Calculated properties

* PbMnBaSb (Imm2, #44): DFT (PBE) E_form -0.30 eV atom⁻¹
* AlRhLi2 (F-43m, #216): LAK volume 13.5 Å³/atom [observed: volume = 13.57 Å³/atom (diffraction)]
* ordered KTa0.5Nb0.5O3 (P4mm, #99), +1% biaxial strain in the (001) plane: DFT (PBE) strain along the (001) plane normal -1.073 %
* ordered CdTe0.75Se0.25 (P-43m, #215), -1.5% biaxial strain in the (111) plane: DFT-LDA (remark: without LO-TO splitting) highest optical phonon frequency at Γ 180 cm-1